Task: estimate the DFT (PBE) result for rhombohedral Eu2OTe (space group R-3m, #166) (+2.4% uniaxial deformation along [11-20]).
Answer: ⟨vF⟩ 1.436 10⁵ m/s, maximum spin magnetic moment on a single atom 6.601 μ_B, energy relative to the unstrained structure 1.567 meV/atom and uniaxial tensile stress (negative in compression) 0.893 GPa

Q: What does r2SCAN meta-GGA give for WCo (space group R-3m)?
A: The magnetic moment per atom is 0.7 Bohr magnetons per atom.

Q: What does DFT (PBE) give for τ-MnAl (space group P4/mmm, #123)?
A: The a-axis length is 2.751 Å, the c-axis length is 3.494 Å, the mass per unit volume is 5.145 g cm⁻³ and the avg. NN distance rNN is 2.615 Å.
As measured, MnAl (P4/mmm) has a = 2.77, c = 3.54 Å (τ, tetragonally distorted CsCl type). As measured, MnAl (τ (L1_0), P4/mmm) has a density of 5.2 g/cm³.

Q: What does HSE06 hybrid DFT give for a two-dimensional structure of GeBi2S2Te2 (+3.2% in-plane uniaxial strain perpendicular to the shortest lattice vector, other dimensions fixed)?
A: The calculated Eg^dir is 1.474 eV.

Q: What does DFT (PBEsol) give for stannite-type HgCu2SiTe4?
A: The cell volume per atom is 27 Å³ per atom.

Task: estimate the r2SCAN meta-GGA result for orthorhombic Nb3HfN4 (space group Imm2, #44).
Answer: DOS near EF (about ±0.2 eV) 0.334 states/eV per atom

Task: estimate the DFT (PBE) result for cubic CdNiNd4 (space group F-43m, #216).
Answer: cell volume per atom 28 Å³ per atom

Q: What does SevenNet-l3i5 (machine-learned potential) give for orthorhombic NbZr2HfO8 (space group Amm2, #38)?
A: The lowest zone-center optical phonon frequency (negative if imaginary) is 62.39 cm^-1.

Q: What does DFT (PBE) give for ScGaN2 (space group R-3m) (on the lattice of ScAlN2)?
A: The one-third of the trace of the high-frequency dielectric tensor is 8.648.

Q: What does DFT (PBE) give for GaAlP2 (space group Cm)?
A: The formation energy from the elements is -0.5 eV/atom.

Task: estimate the DFT (PBEsol) result for orthorhombic SnMgP2C2 (space group Pmm2, #25).
Answer: formation energy from the elements 0.3 eV/atom

Q: What does HSE06@PBE give for monoclinic Sn2GeSi3N8 (space group Pm, #6) (+0.75% isotropic strain within the (001) plane)?
A: The calculated Eg^dir is 3.293 eV.

Task: estimate the Tersoff (force field) result for orthorhombic ordered Ge0.125Si0.875 (space group Pmm2, #25) (under +4.5% shear between [100] and [010]).
Answer: lowest zone-center optical phonon frequency (negative if imaginary) 135.9 cm^-1

Q: What does r2SCAN meta-GGA give for monoclinic cuprous chromite (CuCrO2) (space group C2/m, #12) (+1% isotropic strain within the (001) plane)?
A: The hole effective mass (harmonic mean over directions) is 1.587 m_0 and the maximum spin magnetic moment on a single atom is 2.822 μ_B.
When CuCrO2 (R-3m) is measured, the ordered moment is 2.8 μB (for Cr, give or take 0.2, the largest moment of an elliptical helix, at 5 K, by neutron diffraction, on a single crystal).

Q: What does rev-vdW-DF2 give for NbW3Se8 (space group Pmm2) (+3.6% uniaxial strain along [100], other dimensions held)?
A: The DOS near EF (about ±0.4 eV) is 0.257 states/eV per atom.

Q: What does DFT (PBE) give for a two-dimensional structure of zinc thiogallate (ZnGa2S4)?
A: The ionization potential is 5.3 eV.

Task: estimate the MACE-MPA-0+D3(BJ) (machine-learned potential) result for Ba2ZrTiO6 (space group P4mm).
Answer: formation energy from the elements -3.4 eV/atom

Q: What does PET-OMAD-S (machine-learned potential) give for monoclinic Sn2CdO3 (space group C2/m, #12) (+2.4% uniaxial deformation along [010])?
A: The cell volume per atom is 18 Å³ per atom.

Task: estimate the PET-OMat-S (machine-learned potential) result for monoclinic PdIrTi2Si4 (space group Pm, #6) (-1.5% uniaxial deformation along [010]).
Answer: cell volume per atom 15 Å³ per atom

Q: What does MACE-MPA-0 (machine-learned potential) give for Pb2HfTiO6 (space group P4mm)?
A: The cell volume per atom is 14 Å³ per atom.

Task: estimate the PET-OMAD-S (machine-learned potential) result for monoclinic Sn2SiGe3 (space group Cm, #8) (remark: without LO-TO splitting).
Answer: highest Γ-point phonon frequency 408 cm^-1

Task: estimate the DFT (PBE) result for orthorhombic NiMnP (space group Pnma, #62).
Answer: a-axis length 5.863 Å, b 3.434 Å and c-axis length 6.751 Å

Task: estimate the r2SCAN meta-GGA result for KCNSe (space group Pbcm).
Answer: effective mass of electrons 0.84 m_0

Task: estimate the DFT (PBEsol) result for LiAlO2 (space group P3m1).
Answer: cell volume per atom 10 Å³ per atom
Experimentally, LiAlO2 (P41212) has a volume of 10.52 Å³/atom (diffraction).

Q: What does MACE-MPA-0+D3(BJ) (machine-learned potential) give for a two-dimensional structure of PtSnSe2S2 (strained +4.5% along both in-plane axes)?
A: The energy relative to the unstrained structure is 43.92 meV/atom and the avg. in-plane σ2D (tension > 0) is 3.643 N/m.

Task: estimate the PBE0 result for tetragonal ZnCd2Te3 (space group I-4m2, #119).
Answer: calculated bandgap energy 2.1 eV

Q: What does DFT (PBEsol) give for Pb3O4 (space group P42/mbc) (+2% uniaxial strain along [100])?
A: The cell volume per atom is 18 Å³ per atom.
In experiments on unstrained Pb3O4 (P42/mbc), the volume is 18.20 Å³/atom (293 K, diffraction).

Task: estimate the r2SCAN meta-GGA result for vacancy-ordered double perovskite rubidium hexachlorostannate (space group Fm-3m, #225) (+1.5% uniaxial deformation along [110]).
Answer: effective mass of electrons 0.53 m_0

Q: What does PET-MAD-S 1.6 (machine-learned potential) give for trigonal Cd2SrAs2 (space group P-3m1, #164) (-1.2% isotropic strain within the (0001) plane)?
A: The energy relative to the unstrained structure is 2.560 meV/atom and the mean in-plane stress σ∥ (positive = tensile) is -1.348 GPa.

Task: estimate the TPSS result for monoclinic Cu7InO4 (space group P2/m, #10) (remark: doubtful: it includes the strain energy of another functional's geometry).
Answer: formation energy from the elements -0.3 eV/atom

Task: estimate the HSE06@PBE result for trigonal Al4TeSe2S (space group P3, #143) (+2% (0001) biaxial strain, out-of-plane dimension fixed).
Answer: calculated bandgap energy 1.7 eV

Task: estimate the PET-OMat-S (machine-learned potential) result for hexagonal CuCo (space group P-6m2, #187).
Answer: C44 48.78 GPa